ordered BaZr₀.₅Ti₀.₅O₃ in P4/mmm, -1.6% [110] uniaxial strain by SevenNet-l3i5 (machine-learned potential) → atomic volume 14.2 Å^3/atom
MoAl2 in I41/amd, +2% biaxial strain in the (001) plane by PET-OMAD-S (machine-learned potential) → atomic volume 15.1 Å^3/atom
Sr₅Cr₃O₁₀ in I4/mmm by PBE+U → maximum local spin moment 3.500 μ_B
ordered MgSe₀.₂₅Te₀.₇₅ in P3m1, +0.5% equibiaxial strain in (0001) by DFT (LDA) → calculated VBM–CBM gap 1.66 eV
GeTiO₄ in Cmmm by DFT-PBEsol → unit-cell parameter a 6.409 Å, b-axis lattice constant 6.440 Å, unit cell dimension c 2.899 Å, mass per unit volume 5.121 g cm⁻³, ⟨dNN⟩ 1.916 Å
YScInN₃ in Imm2 by PBEsol0 → calculated direct gap Eg,dir 3.365 eV
Lu₂O₃ (lutetium sesquioxide) in P-4m2 by DFT-PBEsol → elastic constant C33 233.1 GPa, elastic constant C44 25.87 GPa, VRH Poisson's ratio 0.328, longitudinal acoustic velocity (polycrystalline average) 4.551 km/s, aggregate shear-wave velocity VS 2.300 km/s, Debye characteristic temperature from elastic data 315.3 K; vs expt.: Lu2O3 (Ia-3): Poisson's ratio 0.287 (polycrystal, 95.7% dense, 293 K, sonic resonance); Lu2O3 (Mn2O3 type, Ia-3): longitudinal speed of sound 5.073 km/s (polycrystal, 293 K, 96% dense, resonance), transverse speed of sound 2.772 km/s (polycrystal, 293 K, 96% dense, resonance), Debye temperature 376.1 K (polycrystal, 293 K, from elastic constants, 96% dense)
Ta₂Al₃C₄ in P6₃/mmc by MACE-MPA-0 (machine-learned potential) → compression modulus 236 GPa